MACE-MPA-0 (machine-learned potential) predicts that CuInSSe (space group Pmm2) (uniaxially strained by -2.25% along [100]) has an elastic strain energy of 2.345 meV per atom and a uniaxial stress (tension positive) of -1.425 GPa.
PBE predicts that MnGeSe3 (space group R3) (remark: not the ground state) has a magnetic moment of 0.00 μB/atom.
WC predicts that ZnPbPAs (space group R3m) (on the lattice of ZnSnPAs) has a D(E) averaged from about 0.2 eV below to about 0.2 eV above EF of 0.159 states/eV per atom and a mean Fermi velocity ⟨vF⟩ of 4.991 10⁵ m/s.
PBE gives TiMn2 (space group P6_3/mmc) (-1% (0001) biaxial strain) a mean atomic volume of 12.5 Å³ per atom. When unstrained TiMn2 (P63/mmc) is measured, the volume is 13.38 Å³/atom (diffraction).
PBEsol gives NaBiZr2O6 (space group P4/mmm) a mean atomic volume of 13.8 Å³ per atom.
PET-OMat-S (machine-learned potential) gives TiSiC2 (space group P6_3mc) (uniaxially strained by -1.5% along [0001]) an elastic strain energy of 2.469 meV per atom and a uniaxial stress (tension positive) of -4.488 GPa.
rev-vdW-DF2 gives cobalt chloride (space group C2/m) (at the lattice parameters of MnCl2) a mean distance to the closest neighbouring atom of 2.456 angstrom and an average nearest-neighbor distance at the 6-coordinate Co site of 2.456 angstrom.
MACE-MPA-0 (machine-learned potential) gives TiPtSi2 (space group P4/mmm) (at the lattice parameters of TiNiSi2) a bulk modulus K of 378 GPa.
optB88-vdW gives titanium orthosilicate (space group C2) (uniaxially strained by +1.5% along [001]) a theoretical band gap of 3.60 eV.
PBE gives a sheet of GeSb2Te4 an electron affinity of 4.15 eV.
PBE gives RhCu (space group Pmma) a magnetic moment of 0.37 μB/atom.
r²SCAN+rVV10 predicts that HfPtS4 (space group P2/m) has an electron effective mass m* of 0.43 m₀.
r2SCAN gives LiPbFe2F9 (space group C2/c) a largest local magnetic moment (spin contribution) of 4.270 Bohr magnetons.
PET-OMat-S (machine-learned potential) gives WVCN (space group I-4m2) (remark: without LO-TO splitting) a highest Γ-point phonon frequency of 606 cm-1.
PBE predicts that Ge3Si3N8 (space group P-6) (+3.6% (0001) biaxial strain) has a unit cell dimension a of 8.170 angstrom, a unit-cell edge length c of 2.979 angstrom, a D_calc of 3.995 g/cm^3, a mean distance to the closest neighbouring atom of 1.807 angstrom, a shortest bond length from N to its first coordination sphere of 1.779 angstrom and a longest N–X distance (X = first-shell neighbor) of 1.926 angstrom.
PBE gives SrNi2Sb2 (space group P-4m2) a D_calc of 6.659 g/cm^3, a mean distance to the closest neighbouring atom of 2.681 angstrom, a unit cell dimension a of 3.510 angstrom, a unit-cell edge length c of 9.077 angstrom and an average nearest-neighbor distance at the 5-coordinate Ni site of 2.653 angstrom.
PBE gives CdS (space group P63mc) an elastic constant C33 of 87.21 GPa, an elastic constant C44 of 15.10 GPa, a VRH Poisson's ratio of 0.352, a speed of sound (longitudinal, polycrystalline) of 4.080 km/s, a speed of sound (shear waves, polycrystal) of 1.948 km/s and a Debye temperature from elastic constants of 220.1 K. As measured, CdS (hexagonal, P63mc) has a Poisson's ratio of 0.38 (polycrystal, 293 K). As measured, CdS (hexagonal, point group 6mm, P63mc) has a longitudinal speed of sound of 4500 m/s (single crystal, extensional mode) and a transverse speed of sound of 1800 m/s, or 1.8 km/s (single crystal, shear mode). As measured, CdS (wurtzite, P63mc) has a Debye temperature of 219.32 K (from elastic constants).
r2SCAN gives LuPdIn (space group P-62m) (+2% equibiaxial strain in (0001), other strain components zero) (remark: doubtful) an elastic strain energy of 11.98 meV per atom.
PBE+D3 gives wurtzite indium nitride (space group P6_3mc) (+1.5% (0001) biaxial strain) a min. optical phonon freq. at Γ (imag. as negative) of 84.68 cm-1.
PBE predicts that Na2Li2AsBr (space group R3m) has an E_form of -0.81 eV/atom.
LDA gives ZrTiGe2Si2 (space group P2) a theoretical band gap of 0.00 eV.
PET-MAD-S 1.6 (machine-learned potential) gives 2H-aluminum nitride (+1% equibiaxial strain in (0001), other strain components zero) an elastic strain energy of 3.139 meV per atom and a mean in-plane stress (negative in compression) of 4.724 GPa.
PBEsol gives a sheet of Ga8Te2Se5S (remark: doubtful) an electron affinity of 3.87 eV.
LDA predicts that Ga3Pb2S2 (space group R-3m) has a D(E) averaged from about 0.2 eV below to about 0.2 eV above EF of 0.530 states/eV per atom, an elastic constant C11 of 55.73 GPa, an elastic constant C12 of 77.05 GPa, an elastic constant C13 of 44.45 GPa, an elastic constant C33 of 104.7 GPa and an elastic constant C44 of 11.09 GPa.